Computed values

Crystal  Symmetry  Theory  Formation energy [eV per atom]  measured
La₂Cr₂O₅  P4₂/m, #84  r2SCAN+U  -2.9  -
MgB₂C₆  P3̄1m, #162  DFT-r2SCAN  0.0  -
Y₂AgV₉S₁₈  C2/m, #12  DFT-r2SCAN  -1.3  -
Hf4FeC3P2  P21/m  DFT-r2SCAN  -1.0  -
Hf₃WN₆  P222₁, #17  DFT-r2SCAN  -1.5  -
V₆BiP  F4₁32, #210  DFT-r2SCAN  -0.3  -
NiMo₂O₇  C2/c, #15  r2SCAN+U+rVV10  -1.8  -
NiS2  Pnnm  r2SCAN+rVV10  -0.4  NiS2 (Pa-3): formation enthalpy = -125 kJ/mol